DFT results

r2SCAN+D3(BJ) gives CrI2 [P21] an effective mass of electrons of 1.20 m₀.

r2SCAN predicts that ordered Sn1.5Si1.5Ge2C [Pmm2] has an a-axis lattice constant of 3.794 angstrom, a b of 3.877 angstrom, a lattice parameter c of 16.35 angstrom, a density of 5.212 g/cm3, a nearest-neighbor distance averaged over all atoms of 2.307 angstrom and a minimum distance from Ge to its nearest neighbors of 2.364 angstrom.

Stillinger-Weber (force field) predicts that ordered Hg0.25Zn0.75S [Pm] (+3% (010) biaxial strain) has a strain energy Es of 11.13 meV/atom and an average in-plane stress (σxx + σyy)/2 (tensile > 0) of 2.653 GPa.

PBEsol gives GaInN3Y [C2/m] (pressure: 3 GPa) a hole effective mass mh* harmonically averaged over directions of 0.644 m₀.

PBE gives Ca2NbO6Ru [P4/mmm] (pressure: 1.5 GPa) a magnetic moment per atom of 0.0 Bohr magnetons per atom.

PBEsol0 predicts that gamma-GaSe [R3m] (+1.5% (0001) biaxial strain) has a theoretical direct band gap of 1.597 eV. In experiments on unstrained GaSe (R3m), the band gap is 2.0 eV.

PBE gives LaRh6Sn4Y [P6/mmm] an a-axis lattice constant of 5.824 angstrom, a lattice parameter c of 8.222 angstrom, a density of 9.076 g/cm3 and a nearest-neighbor distance averaged over all atoms of 2.771 angstrom.

r2SCAN+D3(BJ)-ATM predicts that ordered Hf0.5Ti0.5O2 [Pmc21] (-0.75% (100) biaxial strain) has a mean high-frequency relative permittivity of 3.457 and a n∞ (orientational average) of 1.859. When Hf0.5Ti0.5O2 (orthorhombic, Pbcn) is measured, the refractive index is 2.2 (film, at 550 nm, annealed, XPS Hf:Ti 0.38:0.62).

PBEsol predicts that GeN2Zn [P3m1] (constrained to the ZnSiN2 lattice) has a bulk modulus B0 of 247 GPa.

PBE+D3 gives Br6CuPbSn [P312] (pressure: 8 GPa) a near-Fermi-level density of states (DOS, window half-width ≈ 0.2 eV) of 0.211 states/eV per atom.

PET-OMat-S (machine-learned potential) predicts that CuILi2S3Te [Cm] (-1% (010) biaxial strain) has a strain energy Es of 0.806 meV/atom and an average in-plane stress (σxx + σyy)/2 (tensile > 0) of -0.562 GPa.

HSEsol predicts that BaSrTi2O6 [R3m] has a theoretical energy gap of 3.5 eV. In experiments on Ba0.5Sr0.5TiO3 (alloy, Pm-3m), the optical gap is 3.05 eV (film, spin-coated at 5500 rpm on Si(100), annealed 850 C, reflectance Tauc plot).